Simulation summary

At the SevenNet-l3i5 (machine-learned potential) level, an atomically thin sheet of WSeTe (remark: doubtful: it relaxed to a cell whose proportions differ from the given one's by over 8%; without LO-TO splitting) shows a highest Γ-point phonon frequency of 279 cm-1. At the PBEsol level, BaAlGeH in #156 ([0001] axis strained by -2.25%, remaining dimensions unchanged) (remark: without LO-TO splitting) shows a highest Γ-point phonon frequency of 1249 cm-1. Experimentally, unstrained BaAlGeH (P3m1) has a highest zone-centre phonon of 1250 cm⁻¹ (powder, infrared and inelastic neutron scattering). At the EAM (force field) level, Fe2Pt2PdNi3 in #25 (remark: without LO-TO splitting) shows a highest Γ-point phonon frequency of 265 cm-1. According to PET-MAD-S 1.6 (machine-learned potential), rock-salt LiCl (biaxial ε∥ = +2%, (001) plane) (remark: without LO-TO splitting) has a highest Γ-point phonon frequency of 228 cm-1. When LiCl (Fm-3m) is measured, the highest zone-centre phonon is 201 cm⁻¹ (film, far-infrared transmission).